[PBEsol] silicon(IV) sulfide (SiS2) (No. 136): volume = 17 Å^3/atom; vs experiment: SiS2 (I-42d): volume 21.34 Å³/atom (diffraction)
[CHGNet 0.3.0 (machine-learned potential)] Cd3BiNAs2 (No. 187), external pressure of 4.5 GPa: volume = 25 Å^3/atom
[RPBE] Pb4SnSe5 (No. 139), (001) in-plane biaxial strain of +2%: volume = 33 Å^3/atom
[r²SCAN] InGe (No. 119): volume = 23 Å^3/atom
[r²SCAN] lead ferrotantalate (Pb2FeTaO6) (No. 123) (remark: not the ground state; doubtful): volume = 13 Å^3/atom
[PBE] Ba2SnTiO6 (Fm-3m): volume = 14 Å^3/atom
[PBE+D3(BJ)] HfSSe (No. 12), external pressure of 4.5 GPa: volume = 21 Å^3/atom
[PBE+D3(BJ)] β-BiI (C2/m): volume = 39 Å^3/atom; vs experiment: volume 39.78 Å³/atom (diffraction)
[r²SCAN] BaIn2 (No. 129): volume = 35 Å^3/atom
[LDA] Sn2SSe (R-3m): volume = 25 Å^3/atom
[SevenNet-0 (machine-learned potential)] PdCo (No. 164), (0001) in-plane biaxial strain of -3% (remark: not the ground state): volume = 13 Å^3/atom
[GFN1-xTB (tight binding)] TaSi3C2Ge2 (No. 35), external pressure of 5 GPa: volume = 15 Å^3/atom
[PBEsol] Ba2SbNbO6 (No. 123): volume = 15 Å^3/atom
[PBEsol] Cs2CuF6 (No. 225): volume = 19 Å^3/atom; vs experiment: volume 19.41 Å³/atom (diffraction)
[MACE-MPA-0 (machine-learned potential)] ThSbTe (No. 129), (001) in-plane biaxial strain of +0.5%: volume = 30 Å^3/atom
[PBEsol] SnSi5C4Ge2 (Cm), +1.5% biaxial strain in the (010) plane: volume = 15 Å^3/atom
[PET-OMat-S (machine-learned potential)] lutetium scandium oxide (LuScO3) (No. 160), uniaxial strain ε = -1.5% along [0001]: volume = 13 Å^3/atom
[revPBE+D3(BJ)] theta-aluminium oxide, (001) in-plane biaxial strain of +1%: volume = 9 Å^3/atom; vs experiment: unstrained Al2O3 (C2/m): volume 9.37 Å³/atom (diffraction)
[PBE] Zr2VIn2 (No. 127): volume = 22 Å^3/atom
[EAM (force field)] Ti4MoAl3 (No. 8), (100) in-plane biaxial strain of -1%: volume = 17 Å^3/atom
[PBE] ScAlO3 (C2/m), -1% uniaxial strain along [010]: volume = 11 Å^3/atom; vs experiment: unstrained ScAlO3 (Pnma): volume 9.30 Å³/atom (293 K, diffraction)
[LDA] LaPt2Ge2 (No. 139), external pressure of 8 GPa: volume = 18 Å^3/atom
[r²SCAN] CoNi3SiGe3 (No. 6): volume = 13 Å^3/atom
[PBEsol] BaPbSn2O6 (P4/mmm), at 5 GPa: volume = 13 Å^3/atom
[r²SCAN] MgGaAlSe4 (I-4), at 2 GPa: volume = 24 Å^3/atom
[PBE] skutterudite cobalt triphosphide: volume = 14 Å^3/atom; vs experiment: volume 14.33 Å³/atom (diffraction)
[PET-OMat-S (machine-learned potential)] Ni3In3Sn2 (No. 6): volume = 19 Å^3/atom
[PBE] Lu2ScIn9 (No. 164), (11-20) in-plane biaxial strain of -2.4%: volume = 24 Å^3/atom
[LDA] YScAlN3 (No. 107): volume = 11 Å^3/atom
[rev-vdW-DF2] lead(II) metavanadate (PbV2O6) (No. 12): volume = 14 Å^3/atom
[PBEsol] zirconium disilicide (ZrSi2) (No. 70), (001) in-plane biaxial strain of +3%: volume = 17 Å^3/atom; vs experiment: unstrained ZrSi2 (Cmcm): volume 16.71 Å³/atom (diffraction)
[LDA] CdSiN2 (R3m), -1% biaxial strain in the (0001) plane: volume = 12 Å^3/atom